Simulation summary

At the r2SCAN meta-GGA level, Mg3CdO4 (Imm2, no. 44) (fixed Mg3ZnO4 cell) shows an average nearest-neighbor distance of 1.977 Å and an average nearest-neighbor distance at the 5-coordinate Cd site of 2.152 Å. At the PBEsol+SOC level, cubic perovskite SrFeO3 shows a net magnetization of 0.69 μB/atom. Experimentally, SrFeO3 (Pm-3m) has a saturation moment per atom of 0.7 μB (in a saturating field, 4 K, pulsed-field magnetization along [111]). At the LAK level, WMoRu2 (Pmmm, no. 47) shows a D(E) averaged from about 0.2 eV below to about 0.2 eV above EF of 1.003 states/eV per atom and a mean Fermi velocity ⟨vF⟩ of 5.032 10⁵ m/s. At the DFT (PBEsol) level, FeB-type HfB (Pnma, no. 62) (remark: without LO-TO splitting) shows a highest-frequency Γ mode without LO–TO splitting of 663 1/cm. At the r2SCAN meta-GGA level, Cu4Zn2Sn2Se7S (P1, no. 1) (at 3 GPa) (remark: doubtful: the gap is so narrow that the bands may be crossed or inverted) shows a calculated bandgap of 0.13 eV. At the r2SCAN+D3(BJ) level, In2Al5P3Sb4 (R3m, no. 160) shows a ΔHf of -0.30 eV atom⁻¹. At the r2SCAN+D3(BJ)-ATM level, Y2ZnGeO6 (R3, no. 146) shows a CBM effective mass of 0.49 m_e. At the DFT (PBEsol) level, Al4AsSb3 (Pmm2, no. 25) (remark: doubtful) shows a hole eff. mass (directional harmonic avg.) of 0.188 m_e. At the r2SCAN+D3(BJ) level, TiPt2S3Se3 (Cm, no. 8) ((001) biaxial strain, ε = -2.25%) shows a calculated bandgap of 0.52 eV. According to r2SCAN meta-GGA, NbPd5Zn (P4/mmm, no. 123) has a phonon resistivity ρph perpendicular to c at T = 300 K of 6.361 μΩ·cm, a c-axis ρe-ph at 300 K of 14.34 μΩ·cm, a λep of 0.095 and an electronic MFP λe (T = 300 K) of 32.41 nm. According to r2SCAN meta-GGA, CaNbSbO6 (Cm, no. 8) has a mean atomic volume of 13.8 Å^3/atom. At the PET-OMat-S (machine-learned potential) level, Cd3HgS2Se2 (R3m, no. 160) (remark: without LO-TO splitting) shows a highest-frequency Γ mode without LO–TO splitting of 262 1/cm. According to DFT-LDA, Si2Ge3C (Cm, no. 8) has a mean atomic volume of 17.2 Å^3/atom. According to r2SCAN+rVV10, FrCoF6 (R-3) has a net magnetization of 0.25 μB/atom. At the LDA+U+SOC level, Y2Ni2Ga (Immm, no. 71) shows a D(E) averaged from about 0.2 eV below to about 0.2 eV above EF of 0.718 states/eV per atom. At the r2SCAN meta-GGA level, YScCu2 (Fm-3m, no. 225) (remark: without LO-TO splitting) shows a highest-frequency Γ mode without LO–TO splitting of 203 1/cm. According to vdW-DF3-opt2, Ti2Sn (P63/mmc, no. 194) (at 4 GPa) has a mean atomic volume of 17.4 Å^3/atom. Experiment gives Ti2Sn (P63/mmc) at ambient pressure a volume of 17.81 Å³/atom (diffraction). According to WC, HfRh2Pd (P4/mmm, no. 123) has a calculated bandgap of 0.00 eV. According to DFT-LDA, YIn2GaN4 (P3m1) (on the lattice of ScIn2GaN4) has a calculated lowest direct band-gap energy E_dir of 0.887 eV. According to r2SCAN meta-GGA, YNi4Sn (Cmmm, no. 65) has a crystal density of 8.166 g cm⁻³, an average nearest-neighbor distance of 2.524 Å, a unit-cell edge length a of 5.012 Å, a lattice parameter b of 8.810 Å, a c lattice constant of 4.075 Å and an average nearest-neighbor distance at the 8-coordinate Sn site of 2.572 Å. According to DFT (PBEsol), ScSnTe (P4/nmm, no. 129) ((001) biaxial strain, ε = -1%) (remark: without LO-TO splitting) has a highest-frequency Γ mode without LO–TO splitting of 201 1/cm. According to DFT (PBEsol), Ca2PdPtH8 (C2/m, no. 12) has a ΔHf of -0.46 eV atom⁻¹. At the r2SCAN meta-GGA level, Na3Eu2BiS6 (C2/m, no. 12) shows a net magnetization of 1.00 μB/atom. According to HSE06 hybrid DFT, wurtzite ZnO (P63mc) (+2.4% biaxial strain in the (10-10) plane) has a mean atomic volume of 12.2 Å^3/atom. In the lab, unstrained ZnO (P63mc) shows a volume of 11.90 Å³/atom (293 K, diffraction). At the LC-ωPBE level, 6H-SiC (P63mc) (+1% biaxial strain in the (10-10) plane) shows a calculated bandgap of 7.69 eV. As measured, unstrained SiC (6H, P63mc) has a band gap of 2.86 eV (300 K). At the DFT (PBEsol) level, Li2ThSnSe4 (P2/m, no. 10) shows a mean atomic volume of 24.0 Å^3/atom. According to DFT-LDA, Sr3OS2 (P-3m1) has a calculated bandgap of 2.20 eV. At the DD-RSH-CAM level, Ba4SnGe3O12 (P1, no. 1) shows a calculated bandgap of 6.70 eV. According to vdW-DF-C09, pyrite-type CdO2 (-3.6% (110) biaxial strain, out-of-plane dimension fixed) has a total energy per atom referenced to zero strain of 29.82 meV atom⁻¹ and a half-trace of the in-plane stress tensor (compression negative) of -11.52 GPa. At the DFT (PBEsol) level, Sr2GeO4 (P21/m) shows a mean atomic volume of 15.5 Å^3/atom. According to r2SCAN+D4, LiSrCuCl3F3 (P1) (remark: not the ground state) has a calculated bandgap of 0.56 eV. According to B3LYP, SO2 (P212121, no. 19) has a calculated lowest direct band-gap energy E_dir of 4.764 eV.